First-principles data

1. YCuTe2 (space group P21/m): r2SCAN+D4 cell volume per atom 28 A^3/atom
2. orthorhombic LiCuHfSe3 (space group Cmc2_1), gap: HSE06, wavelength: 589, thickness: 500: GGA-PBE theoretical Kane energy at the minimum direct band gap 0.37 eV
3. triclinic LiBrO3·H2O (space group P1): vdW-DF3-opt2 enthalpy of formation -0.8 eV atom⁻¹
4. monoclinic Ba2PbO3 (space group Cm): HSE theoretical smallest direct gap 3.70 eV
5. KMgH3 (space group Pm-3m): r²SCAN cell volume per atom 13 A^3/atom; vs lab value: volume 13.04 Å³/atom (diffraction)
6. hexagonal InTaSe2 (space group P-6m2): r2SCAN+rVV10 density 8.07 g/cm³, decomposition energy ΔEd (compound minus competing phases) -17 meV/atom, cohesive energy (E_coh) 4.84 eV atom⁻¹, total density of states (TDOS) at EF 0.36 per eV per atom
7. triclinic HfBrCl4 (space group P-1): optB86b-vdW magnetic moment per atom 0.0 μ_B/atom
8. tetragonal Ca2Sn3Te5 (space group I4/mmm): HSE theoretical smallest direct gap 0.77 eV
9. orthorhombic BaCdTeS (space group Cmc2_1): vdW-DF-cx enthalpy of formation -1.3 eV atom⁻¹
10. monoclinic InSn2Cl5 (space group P2_1/c), gap: HSE06, wavelength: 589, thickness: 500: an independent-particle absorption spectrum (r2SCAN+rVV10, shifted to HSE06's gap) theoretical energy of the absorption threshold above the fundamental gap 0.20 eV, RI at 589 nm 2.36, birefringence at 589 nm 0.073
11. trigonal KScCr2O8 (space group P-3): r²SCAN optical dielectric constant 3.38, lowest optical phonon frequency 23 1/cm, maximum phonon frequency ω_max at Γ (with NAC) 1052 1/cm, largest principal refractive index 1.88, largest principal component of the Born dynamical charge on scandium 5.96 e
12. Be3WN4 (space group P-43m): DD-r2SCANH with spin-orbit coupling theoretical E_gap 4.7 eV
13. Rh2O3(II)-type Ga2O3: r²SCAN cell volume per atom 9 A^3/atom; vs lab value: Ga2O3 (C2/m): volume 10.44 Å³/atom (273 K, diffraction)
14. rhombohedral BaGaH5 (space group R32): HSE theoretical smallest direct gap 4.03 eV
15. rhombohedral Ti3O (space group R-3c): r²SCAN density 4.84 g/cm³, decomposition energy ΔEd (compound minus competing phases) -12 meV/atom, total density of states (TDOS) at EF 0.43 per eV per atom
16. NbP5O15 (space group P1): r²SCAN density 2.80 g/cm³, decomposition energy ΔEd (compound minus competing phases) 48 meV/atom, cohesive energy (E_coh) 5.41 eV atom⁻¹